Calculated properties

r2SCAN+rVV10 predicts that K2Pt2Sn [Immm, No. 71] has a crystallographic density Dx of 7.46 g/cm^3, an E_compound − E_competing phases of 49 meV per atom, a cohesive energy of 3.83 eV per atom and a N(EF) of 0.49 per eV per atom.
DFT (r2SCAN) gives Au2Ga2Sb [P63/mmc, No. 194] a V/N of 21.0 A^3/atom.
RPBE predicts that a Fe9CoAl4(11-20) slab [R-3m, No. 166] (slab: large) has an adsorption energy of atomic oxygen at the GGA-RPBE level of -0.828 eV.
DFT (r2SCAN) gives Y3WB7 [Cmcm, No. 63] a V/N of 12.0 A^3/atom. When it is measured, the volume is 11.91 Å³/atom (diffraction).
DFT (r2SCAN) gives ScWN3 [R3c, No. 161] an electronic part of the relative permittivity at the r²SCAN level of 11.36.
DFT (r2SCAN) gives Ti5Co2Zn4 [I4/mmm, No. 139] a bulk modulus B of 126 GPa.
DFT (r2SCAN) gives Cu2CdIn2Se5 [Cm, No. 8] a bulk modulus B of 59 GPa.
BEEF-vdW, on RPBE's structures gives the (130) surface of Zr3CAs [Cmcm] a ΔE_ads of H* (DFT, BEEF-vdW) of -1.36 eV.
derived from HSE06, and from the study of doping limits (r2SCAN, against HSE06's band edges) predicts that LuAl3C3 [P63/mmc, No. 194] has an energy difference between the n-type and p-type doping limits of 1.94 eV.
DFT-PBEsol predicts that a dilute In impurity in Rh7Ir3 [C2/m, No. 12] has an E_sol(In_Ir) of -0.52 eV, a solution energy of In on the Ir site at saturation of 0.34 eV and a change in supercell volume on replacing one iridium atom with indium of 4.5 Å³.
DFT (r2SCAN) gives a Mn5Si3-type Y5Si3(0001) slab (alternative termination) a surface energy per unit area of 1.22 J/m2.
hybrid DFT (HSE06) predicts that Tl3LaO6 [P21/m, No. 11] has a calculated smallest valence-to-conduction band separation at the same k-point of 1.45 eV and a calculated Eg^SOC of 1.25 eV.